compound & space group & case & functional & computed direct band gap [eV] & experiment \\
\hline
SnCs$_2$Cl$_2$I$_2$ & I4/mmm & - & DFT-PBEsol & 1.319 & optical gap = 2.62 eV \\
trigonal selenium & - & -3% biaxial strain parallel to (10-10) & HSE06+D3(BJ) & 2.207 & unstrained Se (P3221): smallest direct gap = 1.95 eV (at an unstated temperature) \\
In2PbBr2I2 & C2/m & - & DFT-HSE06 & 1.980 & - \\
ordered In$_{0.75}$Ga$_{0.25}$P$_{0.25}$As$_{0.75}$ & Amm2 & - & DFT-HSE06 & 0.424 & - \\